Calculations on alpha-Al₄SiC₄ (+2% uniaxial strain parallel to [11̄00]) with MS2 yield a volume of 11 Å³/atom. In experiments on unstrained Al4SiC4 (P63mc), the volume is 11.20 Å³/atom (298 K, diffraction).

Calculations on Zn₆Se₅O (No. 157) with r2SCAN yield a volume of 20 Å³/atom.